First-principles data

| compound | symmetry | case | functional | remark | result | expt. |
|---|---|---|---|---|---|---|
| monoclinic Sn2Te2S | #12 | - | vdW-DF2 | doubtful: the cells may differ in a second way, such as a distortion that only some of them made, so their differences needn't come from the stated change | density of states within about 0.4 eV of the Fermi level 0.587 states/eV per atom; highest zone-centre vibration of the computed cell 144.1 cm⁻¹ | - |
| MgLa3O | Pm-3m | - | vdW-DF3-opt2 | - | lowest optical phonon at the zone centre (negative if imaginary) 77.04 cm⁻¹ | - |
| trigonal Sn3HgPb2S6 | #162 | - | HSE06 hybrid DFT | - | density of states within about 0.4 eV of the Fermi level 0.125 states/eV per atom; highest zone-centre vibration of the computed cell 225.2 cm⁻¹ | - |
| trigonal Ti3Se5Te | #156 | - | r²SCAN+D3(BJ) | - | formation energy -1.2 eV/atom | - |
| BaCa2Zn2 | Cmmm | - | HSE06 hybrid DFT | - | density of states within about 0.2 eV of the Fermi level 0.660 states/eV per atom | - |
| monoclinic Ba4SrAu2S7O | #8 | (100) in-plane biaxial strain of -1.5% | r2SCAN meta-GGA | - | lowest optical phonon at the zone centre (negative if imaginary) 25.90 cm⁻¹ | - |
| tetragonal ZnLa2 | #123 | - | r2SCAN meta-GGA | - | formation energy -0.2 eV/atom | - |
| cubic Mn3Pb | #225 | - | HISS | not the ground state | magnetic moment 3.5 μB/atom | - |
| orthorhombic Na2Pd3O4 | #71 | - | optB88-vdW | - | calculated smallest direct gap 0.310 eV | - |
| MgCd4S2Se3 | Imm2 | +3% biaxial strain in the (001) plane | r2SCAN meta-GGA | without LO-TO splitting | highest zone-center phonon 319 cm-1 | - |
| TaMo5 | P-3m1 | - | AM05 | - | density of states within about 0.2 eV of the Fermi level 0.526 states/eV per atom | - |
| tetragonal Hf3ZrC2N2 | #99 | same cell size and shape as Hf3TiC2N2 | DFT (PBEsol) | - | resistivity at 300 K 11 μΩ cm | - |
| hexagonal MoO3 (molybdic oxide) | #173 | (10-10) in-plane biaxial strain of -2.4% | DFT (PBEsol) | - | energy relative to the unstrained cell 8.340 meV/atom; mean in-plane stress, positive in tension -4.708 GPa | - |
| monoclinic RbLiCdO2 | #12 | - | HSE06 hybrid DFT | - | calculated smallest direct gap 2.689 eV | - |
| hexagonal Ti4GaSn | #187 | (11-20) in-plane biaxial strain of -3% | DFT (PBEsol) | - | lowest optical phonon at the zone centre (negative if imaginary) 89.26 cm⁻¹ | - |
| monoclinic Sn5PbS2Se4 | #12 | - | DFT (PBEsol) | doubtful: the cell and its end members may not have kept one structure | energy of mixing from Pb3SSe2 and Sn3SSe2 in the Immm structure 0.652 meV/atom | - |
| akimotoite (magnesium metasilicate) | - | - | HSE06 hybrid DFT | without LO-TO splitting | highest zone-center phonon 804 cm-1 | highest zone-centre phonon 802 cm⁻¹ (powder, 293 K, Raman spectroscopy) |
| B1 yttrium mononitride | - | strained +1.2% in shear between [001] and [110] | MACE-MPA-0 (machine-learned potential) | without LO-TO splitting | highest zone-center phonon 199 cm-1 | - |
| hexagonal CsNaTe | #187 | - | DFT (PBEsol) | - | long-wavelength refractive index (mean over directions) 2.094 | - |
| monoclinic V4Cr3Fe | #5 | - | MACE-MPA-0 (machine-learned potential) | - | volume 12 Å³/atom | - |
| tetragonal Cd4MgS4Te | #119 | - | PET-MAD-S 1.6 (machine-learned potential) | - | lowest optical phonon at the zone centre (negative if imaginary) 35.05 cm⁻¹; mean lattice thermal conductivity at 300 K 4.460 W/(m K); lattice thermal conductivity across the c axis at 300 K 5.381 W/(m K); mean lattice thermal conductivity at 300 K with a single isotope of each element 4.564 W/(m K) | - |
| triclinic BeInAlTeSe3 | #1 | at p = 6 GPa | DFT (PBEsol) | - | calculated smallest direct gap 1.446 eV | - |
| Zn2BiSbO6 | R-3 | - | r²SCAN+rVV10 | - | electron effective mass 0.35 m_e | - |
| tetragonal MgLu2SiO6 | #87 | - | LAK | doubtful: it includes the strain energy of another functional's geometry | formation energy -3.3 eV/atom | - |